Calculated properties

MoNi5(100) (Cmmm) (5.3 Å slab) was studied in DFT-r2SCAN, where its ⟨dNN⟩ equals 2.435 Å, its separation of the film's two opposite outermost atomic planes equals 3.679 Å and its minimum nearest-neighbour distance equals 2.395 Å.

The (101) surface of NiCu4 (I4/mmm) (5.0 Å film) was studied in vdW-DF-cx, where its E_vac − EF equals 4.50 eV.

Within DFT-r2SCAN, B5N4P(100) (I-4) (9.0 Å slab) is found to have an ionization potential of 5.36 eV.

Within vdW-DF-C09, a (11-20) thin film of IrRhZn4Si2 (thickness ≈ 8 Å, Pt substituted for the outermost Ir) is found to have an E_vac − EF of 4.46 eV.

Within DFT-r2SCAN, the Zn_Al defect (site 1 of 5) in GaAl5P4As2 (P3m1) (20% Zn substitution) is found to have a unit-cell parameter a of 3.887 Å, a lattice parameter c of 19.41 Å, an average nearest-neighbor distance at the 4-coordinate dopant site of 2.437 Å and a per-atom volume change ΔV/V0 of -0.533 %.

Within DFT-HSE06, Mo substituting for W in TiW2NbSe8 (P-6m2) (1 in 8) (remark: doubtful: it includes the strain energy of another functional's geometry) is found to have a substitutional energy of -0.44 eV.

Within DFT-r2SCAN, a neutral Te-on-Ga antisite in In3GaTe4 (Cmmm) (32-atom cell) is found to have a DOS within ~0.4 eV of EF of 0.407 states/eV per atom.

Within PET-OMat-S+D3(BJ) (machine-learned potential), Li4CuCl5 (R3m) is found to have a ΔEf of -1.76 eV atom⁻¹.

Within DFT-PBEsol, a (100) thin film of Ta3V2C5 (film thickness ~9 Å, {211}-oriented with respect to the parent cubic axes, Nb in place of the outermost Ta) is found to have a ⟨dNN⟩ of 2.018 Å, a vertical distance between the top and bottom atoms of 7.549 Å and a first-neighbor distance from a substitutional site to the film's host atoms of 1.956 Å.

Within DFT-r2SCAN, TiMo4S8Se2 (Cm) (remark: doubtful: it includes the strain energy of another functional's geometry) is found to have a ΔEf of -0.99 eV atom⁻¹.

Within DFT-PBEsol, the In_Si defect (9-fold site) in ScRh3Si7 (R-3c) (on 1 of 28 sublattice sites) is found to have a substitutional energy of 1.22 eV.

The (100) surface of Fe2Ir (C2/m) (4.2 Å film) was studied in BEEF-vdW, where its theoretical E_gap equals 0.00 eV.

Within evGW0@r2SCAN, Mg2HgZn3S6 (Cm) is found to have a theoretical maximum gap around the Fermi energy of 3.041 eV and a theoretical ε(lowest unoccupied) − ε(highest occupied) of 3.041 eV.

Al2B2N3As(010) (Cm) (4.0 Å slab) was studied in DFT-r2SCAN (remark: doubtful: a label or description may not fit the structure that was computed), where its ionization potential equals 4.53 eV.

The (110) surface of Ti5Rh4Pt (P4/mmm) (6.1 Å film) was studied in DFT-PBEsol, where its surface energy per unit area equals 2.20 J/m^2.

Within DFT-PBEsol, a neutral Te interstitial in MgZn7SeTe7 (Cm) (32-atom cell, from the pure elements) (remark: doubtful: it relaxed to a cell whose proportions differ from the given one's by over 8%) is found to have a defect formation energy of 2.29 eV.

The Co_Hf defect in t-hafnium dioxide (6.25% Co substitution) was studied in DFT-HSE06, where its unit-cell parameter a equals 3.573 Å, its lattice parameter c equals 5.236 Å, its average nearest-neighbor distance at the 4-coordinate dopant site equals 1.802 Å and its per-atom volume change ΔV/V0 equals 0.806 %.

In2SSe2 (C2/m) was studied in r2SCAN+rVV10, where its ΔEf equals -0.68 eV atom⁻¹.

B19 TiPt (Pmma) was studied in DFT-r2SCAN, where its unit-cell parameter a equals 4.604 Å, its cell parameter along the b axis equals 2.758 Å, its lattice parameter c equals 4.855 Å, its density ρ equals 13.09 g/cm^3, its ⟨dNN⟩ equals 2.740 Å and its minimum nearest-neighbour distance equals 2.740 Å. In the lab, TiPt (Pmma) shows a = 4.592, b = 2.761, c = 4.838 Å (powder, on the paper's own axes).

Ba substituting for Ca in CaAl4O7 (C2/c) (1 in 4) was studied in DFT-HSE06, where its theoretical maximum gap around the Fermi energy equals 5.650 eV and its theoretical ε(lowest unoccupied) − ε(highest occupied) equals 5.650 eV.

The neutral V_Ca defect in CaPtP (P-3m1) (54-atom host supercell, chemical potentials taken from the elemental phases) was studied in DFT-PBEsol (remark: doubtful), where its defect formation energy equals 4.15 eV.

Within MACE-MPA-0+D3(BJ) (machine-learned potential), the neutral V_O defect (3-fold site) in yttrium orthotantalate (YTaO4) (Pmn21) (24-atom host supercell, chemical potentials taken from the elemental phases) is found to have a defect formation energy of 5.62 eV.

Se substituting for P (site 1 of 4) in In3GaP2As2 (R3m) (1 in 12) was studied in PBEsol+D3(BJ) (remark: doubtful: it includes the strain energy of another functional's geometry), where its substitutional energy equals 0.00 eV.

Within DFT-HSE06, TaV5W6(001) (Immm) (13.0 Å slab) is found to have a DOS within ~0.2 eV of EF of 0.700 states/eV per atom.